[hybrid DFT (HSE06)] Bi3SbTe6 in R-3m: calculated band gap = 0.8 eV
[a Pourbaix diagram (r2SCAN, with tabulated energies of ions and oxides)] TiIrSi in Pnma, pH: 1: driving force to decompose in water at pH 1 and 0.3 V = 2.53 eV per atom, share of its atoms other than O and H that dissolve or leave as gas at pH 1 and 0.3 V = 67 %, volume of the solids with oxygen that it turns into at pH 1 and 0.3 V, over its own = 0.0
[DFT (r2SCAN)] FePt2Cu in I4/mmm: energy of the cheapest swap of two unlike atoms = 0.68 eV
[r2SCAN, against HSE06's band edges] ordered Hg0.25Zn0.75S in Pmn21, Hg-site Cu: defect's acceptor level, above the valence-band top = 1.24 eV, defect's deepest level, from the nearer band edge = 1.17 eV
[DFT (r2SCAN)] Mo-Pd compound MoPd in Pmma, (011) facet: work function = 4.6 eV
[r2SCAN+rVV10] lead titanium oxide (Pb9TiO11) in P4, (101) facet: surface energy = 0.5 J/m2
[an optimally tuned hybrid (PBE-based, with a spin-orbit correction)] Cd2Si2AsP3 in C2: calculated excess of the least direct gap over the band gap, by the optimally tuned hybrid = 0.00 eV
[a hydrogen-like model (on r2SCAN+rVV10's band mass)] mercury beryllium selenide (Hg4BeSe5) in I-4, interstitial Zn atom (remark: a hydrogen-like estimate): defect's donor level, below the conduction-band bottom = 0.00 eV, defect's deepest level, from the nearer band edge = 0.01 eV
[DFT (r2SCAN)] Sr4Hf3GeO12 in P-1: calculated band gap = 4.8 eV
[r2SCAN+rVV10] Ni-Pt-Sn compound Ni2PtSn4 in C2/m: shear modulus = 55 GPa, Young's modulus = 144 GPa
[HSEsol] BiCu8Mg4Ge4Te15 in Cm: net magnetic moment = 0.0 μB/atom
[DFT (r2SCAN)] CaCu5-type YFe5, (0001) facet: surface energy = 2.1 J/m2
[DFT (r2SCAN)] vanadium rhodium germanide (V2Rh5Ge) in Pbam: formation energy = -0.5 eV/atom
[DFT (r2SCAN)] tantalum manganese boride (TaMn2B4) in Immm: formation energy = -0.6 eV/atom
[DFT (r2SCAN)] Zr3CBi in Cmcm, (130) surface: work function = 3.8 eV
[the RPA on parting layers (on PBEsol's orbitals, with r2SCAN+rVV10's spacing and relaxation)] aluminum telluride (AlTe) in P-3m1: exfoliation energy by the RPA = 12.3 meV/Å²
[DFT (r2SCAN)] HfZr5N5 in C2/m, dilute Ga solute: heat of solution of Ga = 2.40 eV, heat of solution of Ga at saturation = 3.96 eV, change of volume by one atom of Ga = 16.4 Å³
[DFT (r2SCAN)] Gd-Mg-Cu compound GdMg2Cu in Cmcm: bulk modulus = 55 GPa
[r2SCAN+rVV10] SbC2N2H5F6 in P21/c: volume = 11 Å³/atom; vs measured: volume = 11.39 Å³/atom (143 K, diffraction)
[DFT (r2SCAN)] Ta2Mo5 in R-3m: bulk modulus = 255 GPa
[DFT (r2SCAN)] Pd5Hg3 in Cmmm: net magnetic moment = 0.0 μB/atom
[r2SCAN+rVV10] B1 NaF: volume = 12 Å³/atom; vs measured: volume = 12.44 Å³/atom (303 K, diffraction)
[DFT (r2SCAN)] Y-In compound Y3In5 in Cmcm: shear modulus = 28 GPa, Young's modulus = 73 GPa
[hybrid DFT (HSE06)] rubidium bismuth cadmium telluride (RbBiCdTe3) in Cmcm: calculated least direct gap = 1.48 eV